Q: What does MACE-MPA-0 (machine-learned potential) give for In2GaAlO6 in Cm (+2.4% uniaxial strain along [100])?
A: The average volume per atom is 12.1 Å3/atom.

Task: estimate the MACE-MPA-0 (machine-learned potential) result for BaVO3 in Pm-3m.
Answer: average volume per atom 12.9 Å3/atom

Q: What does r2SCAN give for In2O3 in Fdd2?
A: The average volume per atom is 12.3 Å3/atom.
Measurements on In2O3 (R-3c) find a volume of 12.61 Å³/atom (diffraction).

Task: estimate the MACE-MPA-0 (machine-learned potential) result for HgZnTe2 in P63mc.
Answer: average volume per atom 33.3 Å3/atom

Task: estimate the SevenNet-0 (machine-learned potential) result for AlCdInO4 in R3m.
Answer: average volume per atom 12.7 Å3/atom

Q: What does r2SCAN give for ordered PbS0.5Se0.5 in R-3m?
A: The average volume per atom is 28.0 Å3/atom.

Q: What does PBE+D3(BJ) give for W2Se3Te in P-6m2 (P3m1 order with 15% unlike pairs)?
A: The average volume per atom is 20.9 Å3/atom.

Task: estimate the LDA result for ordered Sb2Se0.5Te2.5 in R-3m (-1.5% biaxial strain in the (001) plane).
Answer: average volume per atom 30.0 Å3/atom

Task: estimate the LDA result for Te2Zr in P-3m1 (+1% biaxial strain in the (0001) plane).
Answer: average volume per atom 28.9 Å3/atom

Q: What does PBE+D3(BJ) give for ordered VS0.25Se1.75 in P3m1?
A: The average volume per atom is 18.5 Å3/atom.

Task: estimate the SevenNet-0 (machine-learned potential) result for CHf2N2Zr in C2.
Answer: average volume per atom 12.2 Å3/atom

Task: estimate the PBEsol result for CdGe2MgP4 in I-4 (+2.4% biaxial strain in the (001) plane).
Answer: average volume per atom 22.3 Å3/atom

Q: What does PBE give for ClCu3S3Te in R3m (+0.5% biaxial strain in the (11-20) plane)?
A: The average volume per atom is 20.7 Å3/atom.
In the lab, unstrained ClCu3S3Te (R3m) shows a volume of 20.34 Å³/atom (293 K, diffraction).

Q: What does SevenNet-0 (machine-learned potential) give for HfVO4 in I-4m2?
A: The average volume per atom is 12.8 Å3/atom.

Task: estimate the PET-MAD-S 1.6 (machine-learned potential) result for ordered Ga0.75Al0.25N in P3m1.
Answer: average volume per atom 11.1 Å3/atom

Q: What does MACE-MPA-0 (machine-learned potential) give for As2In3Sb in I-4m2?
A: The average volume per atom is 31.8 Å3/atom.

Q: What does PET-MAD-S 1.6 (machine-learned potential) give for Se5TaV in I4mm (at 0.5 GPa)?
A: The average volume per atom is 36.4 Å3/atom.

Task: estimate the PBE result for CoMn6Pt5 in Pmmm.
Answer: average volume per atom 14.6 Å3/atom

Q: What does PET-OMat-S (machine-learned potential) give for Ge2Ru2Th in I4/mmm?
A: The average volume per atom is 18.5 Å3/atom.

Q: What does GFN1-xTB (tight binding) give for GaP in P63/mmc?
A: The average volume per atom is 18.9 Å3/atom.
As measured, GaP (F-43m) has a volume of 20.24 Å³/atom (diffraction).

Q: What does PBE give for B2 MnRh (-1% biaxial strain in the (001) plane)?
A: The average volume per atom is 13.9 Å3/atom.
In the lab, unstrained MnRh (Pm-3m) shows a volume of 14.20 Å³/atom (diffraction).

Task: estimate the PBE result for Co6MoTi in P-6m2.
Answer: average volume per atom 11.4 Å3/atom

Q: What does LDA give for Al5W in P6322 (+0.8% uniaxial strain along [0001])?
A: The average volume per atom is 15.0 Å3/atom.

Task: estimate the MACE-MPA-0 (machine-learned potential) result for HgMgO3Sn in Pmm2 (at 12 GPa).
Answer: average volume per atom 12.8 Å3/atom

Task: estimate the PBE result for ZrWC in P3m1 (-2.25% biaxial strain in the (11-20) plane).
Answer: average volume per atom 14.0 Å3/atom

Task: estimate the r2SCAN result for ordered Cd0.5Hg0.5Se in P-4m2 (+0.5% biaxial strain in the (001) plane).
Answer: average volume per atom 29.4 Å3/atom

Task: estimate the PBE+D3(BJ) result for Pb2S6Ti in P-3m1.
Answer: average volume per atom 22.0 Å3/atom

Task: estimate the LDA result for ordered W0.75Mo0.25O3 in P4/mmm.
Answer: average volume per atom 13.6 Å3/atom

Q: What does PBE give for CoNbRuTi in P4mm?
A: The average volume per atom is 14.6 Å3/atom.

Q: What does PBEsol give for O6Pb2SnZr in Amm2 (-1% biaxial strain in the (001) plane)?
A: The average volume per atom is 13.9 Å3/atom.

Task: estimate the CHGNet 0.3.0+D3(BJ) (machine-learned potential) result for AlGa2N3 in P3m1 (at 12 GPa).
Answer: average volume per atom 10.5 Å3/atom

Task: estimate the PBE result for CSiZr2 in R-3m (at 2 GPa) (remark: doubtful).
Answer: average volume per atom 15.9 Å3/atom